Simulation summary

| formula | space group | case | theory | result | observed |
|---|---|---|---|---|---|
| InGaSb₂ | R3m | - | GGA-PBE | lattice parameter along the a axis 4.546 Å; unit cell dimension c 44.61 Å | - |
| InGaAlP₃ | Cm | biaxially strained by +1.6% in the ordered crystal's own (100) plane | GGA-PBEsol | lattice parameter along the a axis 13.04 Å; unit-cell parameter b 4.012 Å; unit cell dimension c 5.686 Å | - |
| ZrTiSi₂ | Pmn2₁ | - | GGA-PBE | lattice parameter along the a axis 3.728 Å; unit-cell parameter b 6.771 Å; unit cell dimension c 5.183 Å | - |
| PZT 50/50 | P4mm | nitrogen replacing oxygen (next to 1 Zr), on 1 of 18 sublattice sites | GGA-PBEsol | lattice parameter along the a axis 5.591 Å; unit cell dimension c 4.361 Å; average distance from the dopant site to its nearest neighbor 2.081 Å; change in cell volume per atom 0.712 % | - |
| YTiSi | P4/nmm | - | GGA-PBE | lattice parameter along the a axis 4.037 Å; unit cell dimension c 7.590 Å | a = 4.029 Å (powder X-ray diffraction) |
| BaSnHf₂O₆ | P4/mmm | - | GGA-PBE | lattice parameter along the a axis 4.167 Å; unit cell dimension c 8.330 Å; crystal density 8.140 g/cm³; mean NN distance 2.249 Å; average nearest-neighbor distance around Sn (CN = 12) 2.939 Å | - |
| wurtzite aluminum phosphide | - | oxygen replacing phosphorus, on 1 of 18 sublattice sites | GGA-PBE | lattice parameter along the a axis 3.853 Å; unit cell dimension c 6.301 Å; average distance from the dopant site to its 4 nearest neighbors 2.097 Å; change in cell volume per atom -2.938 % | - |
| SnSi₅C₄Ge₂ | P1 | - | GGA-PBEsol | lattice parameter along the a axis 3.221 Å; unit-cell parameter b 5.736 Å; unit cell dimension c 9.299 Å | - |
| BaSrRuO₄ | I4mm | - | DFT-LDA | lattice parameter along the a axis 3.860 Å; unit cell dimension c 12.95 Å; crystal density 6.712 g/cm³; mean NN distance 2.136 Å; average nearest-neighbor distance around Ru (CN = 6) 1.971 Å | - |
| Zr₂CSn MAX phase | P6₃/mmc | germanium replacing tin, 25% Ge substitution | r²SCAN | lattice parameter along the a axis 3.366 Å; unit cell dimension c 14.44 Å; average distance from the dopant site to its 12 nearest neighbors 3.137 Å; change in cell volume per atom -2.042 % | - |
| ScB₇N₈ | Cm | - | rev-vdW-DF2 | lattice parameter along the a axis 14.72 Å; unit-cell parameter b 2.571 Å; unit cell dimension c 8.716 Å | - |
| In₅GaP₆ | P3m1 | tin replacing indium (site 4 of 5), 6.67% Sn substitution | GGA-PBE | lattice parameter along the a axis 4.185 Å; unit cell dimension c 20.37 Å; average distance from the dopant site to its 4 nearest neighbors 2.587 Å; change in cell volume per atom 0.914 % | - |
| ZnP2O6 | C2/c | - | GGA-PBE | lattice parameter along the a axis 9.969 Å; unit-cell parameter b 9.115 Å; unit cell dimension c 5.047 Å; crystal density 3.424 g/cm³; mean NN distance 1.593 Å; conventional unit-cell parameter β 109.2 degrees | a = 9.734, b = 8.889, c = 4.963 Å (diffraction structure determination, on the paper's own axes); ZnP2O6 (amorphous): density 2.88 g/cm³ (melt-quenched glass) |
| Al₂PAs | P4̄m2 | nitrogen replacing phosphorus, on 1 of 8 sublattice sites | GGA-PBEsol | lattice parameter along the a axis 3.891 Å; unit cell dimension c 5.503 Å; average distance from the dopant site to its 4 nearest neighbors 1.997 Å; change in cell volume per atom -4.046 % | - |
| HfGe2Si3N8 | C2 | - | r²SCAN | lattice parameter along the a axis 9.548 Å; unit-cell parameter b 6.637 Å; unit cell dimension c 6.537 Å | - |
| ScIn2AlN4 | Pmm2 | - | GGA-PBE | lattice parameter along the a axis 3.178 Å; unit-cell parameter b 4.556 Å; unit cell dimension c 6.399 Å; crystal density 6.408 g/cm³; mean NN distance 2.184 Å; average nearest-neighbor distance around Sc (CN = 6) 2.238 Å | - |
| cobalt monoboride | Pnma | - | GGA-PBEsol | lattice parameter along the a axis 5.079 Å; unit-cell parameter b 3.050 Å; unit cell dimension c 3.882 Å | a = 5.243, b = 3.037, c = 3.948 Å (diffraction, on the paper's own axes) |
| Co₄NiSi₁₀ | R3̄m | tin replacing silicon (site 5 of 5), 10% Sn substitution | DFT-LDA | lattice parameter along the a axis 3.762 Å; unit cell dimension c 47.61 Å; average distance from the dopant site to its 10 nearest neighbors 2.715 Å; change in cell volume per atom 5.589 % | - |
| SiGeC2 | P-4m2 | - | r²SCAN | lattice parameter along the a axis 3.156 Å; unit cell dimension c 8.920 Å; crystal density 4.663 g/cm³; mean NN distance 1.922 Å; shortest distance between non-H atoms 1.897 Å | - |
| NbW₃Te₈ | Pm | tin replacing niobium, on 1 of 4 sublattice sites | PBE+D3(BJ) | lattice parameter along the a axis 6.353 Å; unit-cell parameter b 3.511 Å; unit cell dimension c 13.46 Å; average distance from the dopant site to its 8 nearest neighbors 2.968 Å; change in cell volume per atom 1.328 % | - |
| Mg₂ZnO₃ | P3̄m1 | biaxial ε_∥ = +1.2% in (0001) ∥ {111}_cubic | DFT-LDA | lattice parameter along the a axis 2.998 Å; unit cell dimension c 7.174 Å | - |
| In₂AlP₂Sb | P3m1 | ruthenium replacing indium (site 3 of 4), on 1 of 12 sublattice sites | GGA-PBEsol | lattice parameter along the a axis 4.190 Å; unit cell dimension c 20.52 Å; average distance from the dopant site to its 4 nearest neighbors 2.259 Å; change in cell volume per atom -1.952 % | - |
| CdZnSn₂O₆ | R3 | aluminum replacing zinc, on 1 of 4 sublattice sites | GGA-PBE | lattice parameter along the a axis 5.484 Å; unit cell dimension c 14.53 Å; average distance from the dopant site to its 3 nearest neighbors 1.948 Å; change in cell volume per atom -0.954 % | - |
| AgLiTcCl6 | R3 | Zn substituting for Li, 1 in 4 | GGA-PBEsol | lattice parameter along the a axis 6.224 Å; unit cell dimension c 17.37 Å; average distance from the dopant site to its 6 nearest neighbors 2.454 Å; change in cell volume per atom 0.804 % | - |
| copper | - | substitutional gold impurity, on 1 of 27 sublattice sites | GGA-PBE | lattice parameter along the a axis 3.658 Å; average distance from the dopant site to its 12 nearest neighbors 2.633 Å; change in cell volume per atom 2.067 % | - |
| Ba₂ZrSnO₆ | P4/mmm | chlorine replacing oxygen (next to 1 Sn and 1 Zr), on 1 of 24 sublattice sites | GGA-PBEsol | lattice parameter along the a axis 5.981 Å; unit cell dimension c 4.174 Å; average distance from the dopant site to its 2 nearest neighbors 2.475 Å; change in cell volume per atom 4.424 % | - |
| Ti₄Si₃Ge | Pmmm | niobium replacing titanium (site 1 of 2), 6.25% Nb substitution | GGA-PBEsol | lattice parameter along the a axis 3.614 Å; unit-cell parameter b 4.281 Å; unit cell dimension c 7.553 Å; average distance from the dopant site to its 12 nearest neighbors 2.777 Å; change in cell volume per atom 0.482 % | - |
| InH₂F | P4/mmm | mercury replacing indium, on 1 of 8 sublattice sites | GGA-PBE | lattice parameter along the a axis 3.769 Å; unit cell dimension c 4.394 Å; average distance from the dopant site to its 4 nearest neighbors 1.808 Å; change in cell volume per atom 0.059 % | - |
| WMoSSe₃ | P3m1 | -2% biaxial strain in the (0001) plane | PBE+D3(BJ) | lattice parameter along the a axis 3.180 Å; unit cell dimension c 12.68 Å | - |
| AgCdSb3 | I4mm | - | rVV10 | lattice parameter along the a axis 4.009 Å; unit cell dimension c 16.94 Å; crystal density 7.141 g/cm³; mean NN distance 2.947 Å; average layer-to-layer distance 8.472 Å | - |
| Ni₆GeAl | P4/mmm | - | GGA-PBE | lattice parameter along the a axis 3.572 Å; unit cell dimension c 7.149 Å; crystal density 8.222 g/cm³; mean NN distance 2.526 Å; average nearest-neighbor distance around Al (CN = 12) 2.527 Å | - |
| CuSn3O4 | P4mm | Ag substituting for Sn (site 3 of 3), 1 in 12 | rev-vdW-DF2 | lattice parameter along the a axis 3.854 Å; unit cell dimension c 8.699 Å; average distance from the dopant site to its 4 nearest neighbors 2.465 Å; change in cell volume per atom -3.058 % | - |